α-aluminium fluoride [No. 167], Ga substituting for Al, substitution level 1/8
functional: HSE06@PBE
calculated largest spacing between adjacent energy levels near the Fermi level: 9.640 eV
calculated HOMO-LUMO energy gap ΔEHL: 9.640 eV
measured: undoped AlF3 (R-3c): band gap 11.0 eV (approximate value)

Ga8SbAs7 [Fmm2], close pair
functional: PBE
calculated HOMO-LUMO energy gap ΔEHL: 0.000 eV

Sn₄PbSe₅ [No. 139], (100) slab, 8.6 Å thick layer
functional: HSE06
calculated E_gap: 1.30 eV

BiSbSe₃, neutral Sb on the Se site (next to 3 Sb) in a sheet, with +1.5% equibiaxial in-plane strain applied to a 35-atom cell
functional: PBEsol
remark: doubtful
E_vac − EF: 5.58 eV

NiPtSi₂ [No. 26], (010) slab, 17.3 Å thick layer
functional: PET-OMat-S (machine-learned potential)
specific surface energy: 1.83 J m-2

Fe₂PBr [No. 99]
functional: PBE+D3(BJ)
magnetic moment: 1.11 μ_B/atom

Ag₂Mg [No. 71], (001) slab, 8.8 Å thick layer
functional: PET-OMAD-S (machine-learned potential)
specific surface energy: 1.26 J m-2

AgLi₃ [No. 225]
functional: r²SCAN
remark: doubtful
unit cell dimension a: 6.409 Å
measured: a = 6.515 Å (X-ray powder diffraction)